Task: estimate the DFT (PBEsol) result for HfGeN2 (space group R3m) (remark: without LO-TO splitting).
Answer: highest-frequency Γ mode without LO–TO splitting 655 1/cm

Q: What does DFT (PBE) give for CdPd (space group P6̄m2, No. 187) (remark: without LO-TO splitting)?
A: The highest-frequency Γ mode without LO–TO splitting is 188 1/cm.

Task: estimate the DFT (PBEsol) result for zincblende BeS (remark: without LO-TO splitting).
Answer: highest-frequency Γ mode without LO–TO splitting 579 1/cm

Task: estimate the DFT (PBEsol) result for KSnSb (space group P63mc) (remark: without LO-TO splitting).
Answer: highest-frequency Γ mode without LO–TO splitting 176 1/cm

Task: estimate the PET-OMAD-S (machine-learned potential) result for β-Sn (space group I4₁/amd, No. 141) ((001) plane strained biaxially by -2.4%, remaining dimensions unchanged) (remark: without LO-TO splitting).
Answer: highest-frequency Γ mode without LO–TO splitting 151 1/cm
In experiments on unstrained Sn (β-Sn, I41/amd), the highest zone-centre phonon is 132.5 cm⁻¹ (Γ5 mode, neutron scattering).

Task: estimate the PBE+D3(BJ) result for hexagonal InGaO₃ (ε_[0001] = +1.6%, uniaxial) (remark: without LO-TO splitting).
Answer: highest-frequency Γ mode without LO–TO splitting 624 1/cm

Task: estimate the DFT (PBEsol) result for KAuTe (space group P6₃/mmc, No. 194) (remark: without LO-TO splitting).
Answer: highest-frequency Γ mode without LO–TO splitting 129 1/cm

Q: What does SevenNet-0 (machine-learned potential) give for ceria (CeO₂) (space group Fm3̄m, No. 225) (under biaxial strain of -2% in the (001) plane) (remark: without LO-TO splitting)?
A: The highest-frequency Γ mode without LO–TO splitting is 440 1/cm.
In experiments on unstrained CeO2 (cubic fluorite, Fm-3m), the highest zone-centre phonon is 464 cm⁻¹ (ceramic, 300 K, Raman scattering).

Q: What does DFT (PBEsol) give for PbCdSe₂ (space group R3̄m, No. 166) (remark: without LO-TO splitting)?
A: The highest-frequency Γ mode without LO–TO splitting is 152 1/cm.

Q: What does DFT (PBEsol) give for hcp Cd (shear strain of +1.5% between the [0001] and [112̄0] directions) (remark: without LO-TO splitting)?
A: The highest-frequency Γ mode without LO–TO splitting is 104 1/cm.

Q: What does DFT (PBEsol) give for Sc₃AlN₄ (space group P6̄m2, No. 187) (remark: without LO-TO splitting)?
A: The highest-frequency Γ mode without LO–TO splitting is 740 1/cm.

Q: What does DFT (PBE) give for TaB₂ (space group P6/mmm, No. 191) (fixed HfB₂ cell) (remark: without LO-TO splitting)?
A: The highest-frequency Γ mode without LO–TO splitting is 718 1/cm.

Task: estimate the DFT (PBEsol) result for β-NaN₃ (pressurized to 7.5 GPa) (remark: without LO-TO splitting).
Answer: highest-frequency Γ mode without LO–TO splitting 2343 1/cm

Task: estimate the DFT (PBEsol) result for Cu2RhPt (space group P4mm) (remark: without LO-TO splitting).
Answer: highest-frequency Γ mode without LO–TO splitting 250 1/cm

Task: estimate the DFT (PBEsol) result for Ga₂AlAs₃ (space group I4̄m2, No. 119) (ε_[100] = +2.25%, uniaxial) (remark: without LO-TO splitting).
Answer: highest-frequency Γ mode without LO–TO splitting 365 1/cm

Q: What does DFT (PBEsol) give for alpha-Pt₂Si (pressurized to 7.5 GPa) (remark: without LO-TO splitting)?
A: The highest-frequency Γ mode without LO–TO splitting is 369 1/cm.

Q: What does MACE-MPA-0 (machine-learned potential) give for TiRuNiAl (space group P4mm) (remark: without LO-TO splitting)?
A: The highest-frequency Γ mode without LO–TO splitting is 347 1/cm.

Task: estimate the PET-OMAD-S (machine-learned potential) result for AlBPSb (space group P3m1) (remark: without LO-TO splitting).
Answer: highest-frequency Γ mode without LO–TO splitting 653 1/cm

Q: What does DFT (PBEsol) give for TaIrCo₂ (space group P4/mmm, No. 123) (remark: without LO-TO splitting)?
A: The highest-frequency Γ mode without LO–TO splitting is 246 1/cm.

Q: What does DFT (PBE) give for MgGeN₂ (space group R3̄m, No. 166) (remark: without LO-TO splitting)?
A: The highest-frequency Γ mode without LO–TO splitting is 652 1/cm.

Task: estimate the DFT (PBEsol) result for hawleyite (CdS) (pressurized to 2 GPa) (remark: without LO-TO splitting).
Answer: highest-frequency Γ mode without LO–TO splitting 248 1/cm
Measurements on CdS (F-43m) find a highest zone-centre phonon of 246 cm⁻¹ (film, 4.1 nm, 100 K, in situ resonant Raman).

Task: estimate the Stillinger-Weber (force field) result for cubic ZnTe (under biaxial strain of +1.6% in the (001) plane) (remark: without LO-TO splitting).
Answer: highest-frequency Γ mode without LO–TO splitting 278 1/cm
Experimentally, unstrained ZnTe (F-43m) has a highest zone-centre phonon of 176.8 cm⁻¹ (inelastic neutron scattering at room temperature).

Q: What does DFT (PBEsol) give for fluorite-type SrCl₂ (under biaxial strain of -0.5% in the (110) plane) (remark: without LO-TO splitting)?
A: The highest-frequency Γ mode without LO–TO splitting is 184 1/cm.

Q: What does DFT (PBEsol) give for CoTi₂ (space group Fm3̄m, No. 225) (remark: without LO-TO splitting)?
A: The highest-frequency Γ mode without LO–TO splitting is 275 1/cm.